{"formula": "GaAlAsP", "sg": "Pmm2, orthorhombic", "xc": "HSE06", "theoretical band gap Eg [eV]": 1.89}
{"formula": "SrPd3Cu2", "sg": "P6/mmm, hexagonal", "case": "(21-30)-oriented surface", "xc": "r²SCAN+rVV10", "γ_surf [J/m2]": 1.58}
{"formula": "Sc8CoZn2", "sg": "C2/m, monoclinic", "xc": "r2SCAN", "remark": "the magnetic order is undecided", "net magnetization [μB per atom]": 0.00}
{"formula": "BaBe2(BO3)2", "sg": "Fddd", "xc": "r2SCAN", "theoretical direct gap Eg^dir [eV]": 6.39}
{"formula": "La5Os2O12", "sg": "C2/m", "xc": "r2SCAN", "theoretical band gap Eg [eV]": 0.39}
{"formula": "Sr4Ca3Al5", "sg": "P6_3/mmc, hexagonal", "xc": "r²SCAN+rVV10", "remark": "with most of the surface rearranged", "equilibrium crystal shape (ECS) elongation": 1.31, "degree of flatness of the equilibrium particle shape": 1, "Wulff area fraction of the main facet family [%]": 59, "weighted surface energy of the Wulff shape [J/m2]": 0.54, "E_form (5 nm NP) [eV atom⁻¹]": 0.066, "equilibrium morphology sphericity": 0.95}
{"formula": "Ca7ZnMo8O32", "sg": "P1, triclinic", "case": "nonmagnetic calculation", "xc": "r²SCANh", "formation energy [eV atom⁻¹]": -2.62}
{"formula": "La3Pt2", "sg": "R-3, rhombohedral", "case": "(11-20)-oriented surface", "xc": "r2SCAN", "γ_surf [J/m2]": 0.83}
{"formula": "K5GeAs3", "sg": "Pnma, orthorhombic", "xc": "r2SCAN", "formation energy [eV atom⁻¹]": -0.56}
{"formula": "La3AuN", "sg": "Pnma, orthorhombic", "xc": "HSE06", "theoretical band gap Eg [eV]": 0.00}
{"formula": "Li2AgSn2", "sg": "I41/amd", "case": "(101) surface", "xc": "r2SCAN", "r²SCAN adsorption energy of H [eV]": -0.01, "r²SCAN adsorption energy of Cl [eV]": -1.42, "r²SCAN adsorption energy difference ΔE_H* − ΔE_Cl* [eV]": 1.41}
{"formula": "CoAuTe4", "sg": "P2/m", "xc": "r2SCAN", "remark": "the magnetic order is undecided", "net magnetization [μB per atom]": 0.01}
{"formula": "Mn2FeGaN", "sg": "C2/m, monoclinic", "xc": "r2SCAN", "maximum local magnetic moment [Bohr magnetons]": 2.93, "magnetisation μ0M [T]": 0.00, "absolute value of the spin polarization at EF [%]": 0.00, "min(E_non-FM) − EFM [meV per magnetic atom]": -111}
{"formula": "ZrNbSe4", "sg": "P2/m", "case": "(001) surface", "xc": "r²SCAN+rVV10", "γ_surf [J/m2]": 0.19}
{"formula": "Sr4RhSn11O16", "sg": "P1, triclinic", "xc": "r2SCAN", "average volume per atom [Å^3/atom]": 18.1}
{"formula": "PKU-5 (Al4B6O15)", "xc": "HSE06", "average volume per atom [Å^3/atom]": 9.8}
{"formula": "K2AgTaS4", "sg": "Fddd, orthorhombic", "xc": "r²SCAN+rVV10", "mass density [g/cc]": 3.81, "energy relative to the most stable decomposition products [meV atom⁻¹]": -4, "crystal binding energy relative to isolated atoms [eV atom⁻¹]": 4.37}
{"formula": "Y5Hf3N8", "sg": "R-3m", "xc": "r²SCAN+rVV10", "net magnetization [μB per atom]": 0.00}
{"formula": "Nb2NiSe5", "sg": "Cmcm, orthorhombic", "xc": "r²SCAN+rVV10", "mass density [g/cc]": 6.02, "energy relative to the most stable decomposition products [meV atom⁻¹]": 20, "crystal binding energy relative to isolated atoms [eV atom⁻¹]": 4.84, "N(EF) [per eV per atom]": 0.20}
{"formula": "ScOBr", "sg": "Pmmn, orthorhombic", "xc": "r²SCAN+rVV10", "net magnetization [μB per atom]": 0.00}
{"formula": "LiBeN", "sg": "P21/c", "xc": "r2SCAN", "shear modulus [GPa]": 71, "Young's modulus E [GPa]": 171}
{"formula": "Dy4Pd3AgBi4", "sg": "P-43m", "xc": "r2SCAN", "shear modulus [GPa]": 36, "Young's modulus E [GPa]": 93}
{"formula": "SmZnPO", "sg": "R-3m, rhombohedral", "xc": "r²SCAN+rVV10", "average volume per atom [Å^3/atom]": 17.1}
{"formula": "PtS", "sg": "P4_2/mmc, tetragonal", "case": "(102)-oriented surface", "xc": "r2SCAN", "remark": "may be polar", "γ_surf [J/m2]": 1.19}
{"formula": "Sc2OsPt", "sg": "Fm-3m, cubic", "xc": "r2SCAN", "formation energy [eV atom⁻¹]": -0.91}
{"formula": "YRu3Si2", "sg": "P6/mmm, hexagonal", "xc": "PBEsol", "shear modulus [GPa]": 87, "Young's modulus E [GPa]": 228}
{"formula": "CaLaNi2Pb2", "sg": "P-3m1, trigonal", "xc": "r2SCAN", "formation energy [eV atom⁻¹]": -0.37}
{"formula": "VWO4", "sg": "Pbcn", "xc": "r2SCAN", "remark": "the magnetic order is undecided", "maximum local magnetic moment [Bohr magnetons]": 1.67, "magnetisation μ0M [T]": 0.00, "absolute value of the spin polarization at EF [%]": 0.00, "min(E_non-FM) − EFM [meV per magnetic atom]": -16}
{"formula": "Pt5Al3", "sg": "Pbam, orthorhombic", "xc": "r2SCAN", "formation energy [eV atom⁻¹]": -0.96, "experiment": "formation enthalpy = -704 kJ/mol (quoted from the de Boer and Pretorius compilations)"}
{"formula": "La3AgSiSe7", "sg": "P6_3, hexagonal", "xc": "G0W0 with spin-orbit coupling", "theoretical band gap Eg [eV]": 2.50}
{"formula": "FeCrTeO6", "sg": "P-42_1m, tetragonal", "xc": "r²SCAN+U", "net magnetization [μB per atom]": 0.00}
{"formula": "MgZn4Se5", "sg": "I-4, tetragonal", "case": "(210)-oriented surface", "xc": "r2SCAN", "ionization potential [eV]": 6.07}